[r2SCAN] Sr2PbTi3O9 in P4/mmm, -0.5% biaxial strain in the (001) plane: strain perpendicular to the (001) plane = 0.344 %
[PBEsol] Mn3Ga in Pm-3n (remark: not the ground state; doubtful): density of electronic states g(E) within roughly 0.2 eV on either side of the Fermi level = 1.433 states/eV per atom
[TPSS] cubic rhenium(VI) oxide in Pm-3m, ε_biax = +1.5% in the (110) plane: atomic volume = 13.9 Å³/atom; vs measured: unstrained ReO3 (Pm-3m): volume = 13.02 Å³/atom (diffraction)
[GFN1-xTB (tight binding)] B2NP in Ima2: average electron effective mass = 0.88 mₑ
[r2SCAN] Pb4SSe3 in P4/mmm, -3% strain applied along the [001] axis (remark: without LO-TO splitting): highest optical phonon frequency at Γ = 204 1/cm
[PET-MAD-S 1.6 (machine-learned potential)] CsRbZrF6 in P-3m1, P-3m1 ordering, 100% unlike pairs: atomic volume = 18.4 Å³/atom
[PBE+U] lutetium manganite in P63cm: lattice parameter along the a axis = 6.081 Å, c = 11.43 Å; vs measured: a = 6.046, c = 11.394 Å (hexagonal YMnO3 type)
[PBEsol] rutile (titanium(IV) oxide), ε_biax = +0.5% in the (001) plane: strain perpendicular to the (001) plane = -0.316 %
[revPBE] MoSeTe, 2D form, uniaxially strained in-plane by +1.5%, normal to a shortest lattice vector (remark: doubtful): electron affinity = 4.26 eV
[rev-vdW-DF2] Ge2SbGaTe5 in P3m1: formation energy = -0.12 eV/atom
[r2SCAN+D4] rock-salt thulium monophosphide (remark: not the ground state): density of electronic states g(E) within roughly 0.2 eV on either side of the Fermi level = 2.520 states/eV per atom, average vF = 1.154 10⁵ m/s, spin polarization P close to the Fermi level = -91.61 %, largest on-site spin moment = 1.673 μB
[RPBE] lutetium orthotantalate in Pc: atomic volume = 12.8 Å³/atom; vs measured: LuTaO4 (P2/c): volume = 11.92 Å³/atom (diffraction)